{"formula": "Ca2Pt2Al", "sg": "Immm, no. 71", "xc": "r2SCAN", "average volume per atom [Å^3/atom]": 21.3}
{"formula": "ordered Zr2Te0.25Se0.5S0.25", "sg": "Cm, no. 8", "case": "superlattice with 1/1 periodicity", "xc": "GFN1-xTB (tight binding)", "average volume per atom [Å^3/atom]": 26.8}
{"formula": "VFe", "sg": "Pm-3m", "xc": "PET-OMat-S (machine-learned potential)", "average volume per atom [Å^3/atom]": 11.9, "observed": "volume 12.32 Å³/atom (diffraction)"}
{"formula": "MgRu2CoC", "sg": "P4/mmm", "xc": "PBEsol", "average volume per atom [Å^3/atom]": 12.0}
{"formula": "YLuLa6O2", "sg": "Pmma, no. 51", "case": "superlattice with 2/2 periodicity", "xc": "PBEsol", "average volume per atom [Å^3/atom]": 26.2}
{"formula": "ordered PbSe0.5S0.5", "sg": "P4/mmm, no. 123", "case": "superlattice with 1/1 periodicity", "xc": "PBEsol", "average volume per atom [Å^3/atom]": 27.1}
{"formula": "Zr6FeSe2", "sg": "P-62m", "xc": "r²SCAN+rVV10", "average volume per atom [Å^3/atom]": 19.2}
{"formula": "Ca4Pt4ZnCd", "sg": "Pmmn", "case": "2 + 2 superlattice", "xc": "PBEsol", "average volume per atom [Å^3/atom]": 21.1}
{"formula": "Ba2PtAu", "sg": "R3m, no. 160", "xc": "r²SCAN+SOC", "average volume per atom [Å^3/atom]": 40.2}
{"formula": "Ti2AgAu", "sg": "P2/m, no. 10", "case": "superlattice with 2/2 periodicity", "xc": "PBEsol", "average volume per atom [Å^3/atom]": 16.3}
{"formula": "strontia", "sg": "P6_3/mmc, no. 194", "xc": "r2SCAN", "average volume per atom [Å^3/atom]": 16.9, "observed": "SrO (Fm-3m): volume 17.19 Å³/atom (298 K, diffraction)"}
{"formula": "MgVIrZn", "sg": "F-43m", "xc": "SevenNet-0 (machine-learned potential)", "average volume per atom [Å^3/atom]": 14.7}